DFT results

We ran DFT (r2SCAN) on manganese monoboride (MnB) (space group I4_1/amd, tetragonal) (at 10 gigapascals) and found that its electronic density of states near the Fermi level (within about 0.2 eV) is 0.302 states/eV per atom, its near-EF spin polarization is 4.45 % and its largest local magnetic moment (spin contribution) is 2.302 μ_B. We ran DFT (LDA) on Mg5S3Se2 (space group Immm) (remark: doubtful: it includes the strain energy of another functional's geometry) and found that its heat of formation is -1.4 eV atom⁻¹. When SrLaF5 (space group P4/mmm) is calculated with DSH, the calculated E_gap is 10.4 eV. When Rh5Ta (space group Cmmm, orthorhombic) (biaxially strained by -0.5% in the (010) plane) is calculated with DFT (r2SCAN), the a is 3.830 Å, the lattice parameter b is 11.55 Å, the lattice parameter c is 3.843 Å, the crystallographic density Dx is 13.58 g/cc, the average nearest-neighbor distance is 2.686 Å and the shortest Rh–X distance (X in the first shell) is 2.682 Å. We ran DFT (r2SCAN) on anatase hafnium oxide (space group I4_1/amd, tetragonal) and found that its crystallographic density Dx is 8.430 g/cc, its average nearest-neighbor distance is 2.051 Å, its a is 3.979 Å, its lattice parameter c is 10.47 Å and its minimum Hf–neighbor distance d_min is 2.051 Å. Measurements on HfO2 (phase not stated) find a density of 10 g/cm³. When titanium tritelluride (TiTe3) (space group P2_1/m, monoclinic) is calculated with r2SCAN+rVV10, the electronic density of states near the Fermi level (within about 0.2 eV) is 0.317 states/eV per atom. We ran PET-OMat-S (machine-learned potential) on FeTa6P2 (space group P-62m, hexagonal) ([1-100]–[11-20] shear strain: +2.25%) and found that its ΔE vs. the undeformed cell is 2.337 meV per atom and its shear component of the stress tensor is 2.175 GPa. When In3SiSn4 (space group Cmmm) is calculated with r2SCAN-L (remark: doubtful: it includes the strain energy of another functional's geometry), the heat of formation is 0.2 eV atom⁻¹. When Sc2ZnAl (space group P4/mmm) is calculated with MACE-MPA-0 (machine-learned potential), the bulk elastic modulus is 69 GPa. When NpLi3Se4 (space group Fmmm, orthorhombic) is calculated with HISS, the largest local magnetic moment (spin contribution) is 2.690 μ_B. We ran DFT-PBEsol on Y3Co7Pt2 (space group R-3m) and found that its heat of formation is -0.3 eV atom⁻¹. When Hg2SSe (space group P3m1, trigonal) is calculated with Stillinger-Weber (force field), the bulk elastic modulus is 59 GPa. When Ga2In3As3Sb2 (space group Imm2, orthorhombic) is calculated with DFT (r2SCAN), the average volume per atom is 29 A^3/atom. When PtSi (space group P63/mmc) is calculated with DFT (r2SCAN), the bulk elastic modulus is 198 GPa. When Al3NiY3Ge2 (space group P-62m, hexagonal) is calculated with DFT-PBEsol, the heat of formation is -0.8 eV atom⁻¹. When C10H10O2S2 (space group C2/c, monoclinic) (biaxially strained by +0.75% in the (010) plane) is calculated with rVV10, the average volume per atom is 10 A^3/atom. Measurements on unstrained C10H10O2S2 (C2/c) find a volume of 10.54 Å³/atom (153 K, diffraction).